Simulation summary

DFT (r2SCAN) gives scheelite-type CaMoO4 a compression modulus of 85 GPa. When it is measured, the bulk modulus is 82 GPa (high-pressure X-ray diffraction). r2SCAN+rVV10 gives Ag2Pb3Se4 [R-3m] a compression modulus of 59 GPa. DFT (r2SCAN) gives YCuZn [Pnma] a compression modulus of 81 GPa. DFT (r2SCAN) predicts that RhCu4Zn2 [R-3m] has a compression modulus of 163 GPa. DFT (r2SCAN) gives LuAsS [Pnma] a compression modulus of 92 GPa. DFT (r2SCAN) predicts that LiCoNiSi [F-43m] has a compression modulus of 159 GPa. r2SCAN+rVV10 predicts that RbYCdTe3 [Cmcm] has a compression modulus of 22 GPa. r2SCAN+rVV10 gives GdCoZnGa3 [Cmcm] a compression modulus of 99 GPa. DFT (r2SCAN) predicts that ZrGe2 [Cmcm] has a compression modulus of 117 GPa. DFT (r2SCAN) gives K2Ba4W2O11 [P1] a compression modulus of 61 GPa. DFT-PBE predicts that EuMg [Cmcm] has a compression modulus of 21 GPa. DFT (r2SCAN) predicts that CaMgAl4 [P63mc] has a compression modulus of 63 GPa.